Compound  Space group  System  Theory  Remark  Result  measured
hexagonal ordered Sn₀.₂₅Si₀.₂₅Ge₀.₅  #186  (10-10)-oriented surface, film thickness: 10.7 Å, termination: H  PBEsol  -  distance between the film's outermost nuclei other than H 9.613 Å; shortest distance between two atoms other than H 2.409 Å  -
half-Heusler PdScSb  -  -  PBEsol  -  volume 20.8 Å³/atom  -
Cr  -  (111) film, ~11 Å thick  LDA  -  density of states within about 0.2 eV of the Fermi level 1.012 states/eV per atom  -
NaCl-type BiHo  -  (001)-oriented surface, t_film = 6.3 Å  PBE  -  work function 4.22 eV  -
tetragonal SnF₄  #139  sheet, layer number N = 1  HSE06@PBE  -  electron affinity 5.95 eV  -
HfO₂  -  (010) film, ~8 Å thick, outermost Hf replaced by Ti  PBE  -  electron affinity 2.56 eV  -
tetragonal Cu₂Pt  #139  (100)-oriented surface, t_film = 4.1 Å  rev-vdW-DF2  doubtful: the cell's symmetry or starting geometry may have kept it from a lower structure  density of states within about 0.2 eV of the Fermi level 0.777 states/eV per atom  -
orthorhombic NbLiO₂  #63  N-for-O substitution, 25% N doping, -1% biaxial strain in the (11-20) plane  PBEsol  doubtful  net spin moment of the cell 0.152 μB; largest spin moment on one atom 0.050 μB  -
trigonal Ni₂Co  #164  (0001)-oriented surface, t_film = 6.0 Å  SevenNet-0 (machine-learned potential)  -  surface energy 1.60 J/m2  -
BSbO4  I41/amd  Mo substituting for Sb, 12.5% Mo  r²SCAN  doubtful  largest spin moment on one atom 0.594 μB  -
NbCrP  Pnma  -  PBE  -  volume 13.6 Å³/atom  -
rhombohedral GaS  #166  sheet, layer number N = 1  PBE0@PBE  -  theoretical band gap 4.06 eV  GaS (3-layer polytype, R-3m): band gap 2.55 eV (film, room-temperature photoluminescence)
trigonal GaScS₃  #156  sheet, layer number N = 1  TPSS  -  theoretical band gap 1.26 eV  -
Cu2BiSb  P-6m2  under -2% of biaxial strain in the (0001) plane  PBE  -  lattice constant a 4.224 Å; lattice constant c 5.316 Å  -
orthorhombic ordered W₀.₅Mo₀.₅N  #44  (100)-oriented surface, t_film = 8.6 Å  PET-OMAD-S (machine-learned potential)  -  surface energy 1.97 J/m2  -
rhombohedral ordered Sn₀.₁₂₅Ge₀.₈₇₅  #160  neutral Sn-on-Ge antisite (site 6 of 7), simulation box of 32 atoms  PBE  -  density of states within about 0.4 eV of the Fermi level 0.070 states/eV per atom  -